DFT results

MoW3S8 (space group Imm2), neutral S vacancy (site 3 of 4), 24-atom cell, from the pure elements by DFT-LDA (remark: doubtful: it includes the strain energy of another functional's geometry) => formation energy E_f 3.88 eV
ZrSnN2Cl2 (space group C2/m), sheet, 1 layer by PBE+D3(BJ) => conduction band minimum below the vacuum level 5.66 eV
AgCuAl2 (space group Imm2), (100) surface, 7.3 Å film by DFT (PBE) (remark: doubtful) => DOS within ~0.2 eV of E_F 0.236 states/eV per atom
BaSi2, (11-20) film, about 10 Å thick by DFT (PBEsol) => WF 3.11 eV
CrMnTe2 (space group P4/mmm), (110) surface, 5.7 Å film by DFT-LDA => WF 4.54 eV
ordered Ga0.5Al0.5N, slab model of the (11-20) surface, about 8 Å thick by DFT (PBEsol) => IP 5.76 eV
(010)-oriented ZrHf4C2N3 surface (space group Imm2), 4.6 Å film by DFT (PBE) (remark: doubtful) => DOS within ~0.2 eV of E_F 0.393 states/eV per atom
(10-10)-oriented hcp palladium surface, 4.8 Å film by revPBE => DOS within ~0.2 eV of E_F 1.904 states/eV per atom
HfZr3Se8 (space group P-3m1) by PBE+D3(BJ) => calculated density 6.163 g/cc, mean NN distance 2.675 angstrom, a-axis length 7.469 angstrom, cell parameter along the c axis 6.045 angstrom, mean Hf–neighbor distance (6 nearest neighbors) 2.667 angstrom, mean Zr–neighbor distance (6 nearest neighbors) 2.686 angstrom
Mo2ReO9 (space group P-3m1) by DFT (PBEsol) (remark: doubtful: it includes the strain energy of another functional's geometry) => ΔH_f -1.86 eV per atom
ordered In0.5Al0.5N (space group Pmc2_1) by GW (G₀W₀@PBE) => calculated band-gap energy 2.55 eV; vs experimental value: In0.5Al0.5N (alloy, wurtzite, P63mc): optical gap = 2.56 eV (film, sputtered on sapphire, degenerate n-type 10^20-10^21 cm-3, Burstein-Moss shifted)
ilmenite-type magnesium metastannate (space group R-3) by DFT-LDA => ΔH_f -2.28 eV per atom
silver, slab model of the (111) surface, about 12 Å thick, with Au for the outermost Ag by DFT (PBEsol) => mean NN distance 2.863 angstrom, thickness d from the bottommost to the topmost atom 9.398 angstrom, substituent–host NN distance in the slab 2.887 angstrom
C, P substituting for C in a sheet, 1 in 32 by WC => net spin magnetic moment per cell 0.961 μ_B, maximum site-projected spin moment 0.053 μ_B
monoclinic AlGaO3 (space group C2/m), (100) surface, 5.2 Å film by DFT (PBE) => specific surface energy 0.57 J m-2
TiZrP2Cl2 (space group Pm), 2D sheet, 3 layers by r²SCAN+D3(BJ) (remark: doubtful) => IP 6.70 eV
Cu2Al3 (space group C2/m), (010) surface, 13.1 Å film by PBE+D3(BJ) => DOS within ~0.2 eV of E_F 0.339 states/eV per atom
SnCs4Te2S2 (space group Cmm2) by DFT (PBEsol) => mean nearest-neighbor distance d_NN(Te) 2.789 angstrom
ordered Sn0.5Si0.5 (space group I-4m2) by rSCAN => atomic volume 21.4 A^3/atom
HfSiO4 (space group Pmmm) by DFT (PBE) => reciprocal of the direction-averaged inverse hole effective mass 2.407 mₑ, highest phonon frequency at q = 0 for the cell used in the calculation 925.2 cm-1
AlGa2PAs2 (space group Imm2) by HSE06@PBE => calculated band-gap energy 1.74 eV
antifluorite rubidium sulfide (space group Fm-3m) by PBE+D4 => calculated smallest direct gap 2.426 eV
ordered InSe0.5S0.5 (space group P-6m2) by DFT-LDA => calculated widest gap in the density of states around E_F 0.342 eV, calculated highest occupied to lowest unoccupied eigenvalue gap 0.342 eV
Al2BaP2 (space group P6_3/mmc) by MACE-MPA-0 (machine-learned potential) => isotropic shear modulus μ (Hill approximation) 40.68 GPa, E_VRH 101.5 GPa, second-order elastic constant C11 113.3 GPa, second-order elastic constant C12 41.85 GPa, second-order elastic constant C13 42.48 GPa, second-order elastic constant C33 122.6 GPa
clinopyroxene calcium magnesium metasilicate by PET-OMat-S (machine-learned potential) => atomic volume 11.4 A^3/atom; vs experimental value: volume = 10.96 Å³/atom (297 K, diffraction)
red mercuric iodide, 2D sheet, 2 layers by PBE+D3(BJ) => IP 5.99 eV
(11-20)-oriented ordered In0.5Ga0.5N surface (space group R3m), 5.1 Å film by DFT (r2SCAN) => conduction band minimum below the vacuum level 4.52 eV
NbVO5 (space group P2/m) by DFT (PBEsol) => atomic volume 15.6 A^3/atom
(110)-oriented Heusler GaMnCo2 surface (space group Fm-3m), 8.0 Å film by DFT (PBEsol) => net magnetization 1.08 μB per atom
(110)-oriented B1 lithium fluoride surface, 21.3 Å film by DFT (PBE) => conduction band minimum below the vacuum level 1.04 eV; vs experimental value: LiF (Fm-3m): electron affinity = 1 eV (nanostructure, 15 nm nanocrystalline film on Si(001), not epitaxial, (e)
Y2PCl3 (space group P4/mmm), substitutional germanium impurity at the phosphorus site (Ge_P), 1 in 4 by DFT-LDA (remark: doubtful) => DOS within ~0.4 eV of E_F 0.202 states/eV per atom
TiZrBa2O6 (space group Amm2), neutral antisite zirconium on the barium sublattice (Zr_Ba), 30-atom cell by DFT (PBEsol) (remark: doubtful: the moment doesn't fit the electron count, so bands are partly filled on this k-mesh) => calculated widest gap in the density of states around E_F 2.274 eV, calculated highest occupied to lowest unoccupied eigenvalue gap 0.000 eV; vs experimental value: undoped TiZrBa2O6 (alloy, Pm-3m): band gap = 3.3 eV (diffuse reflectance)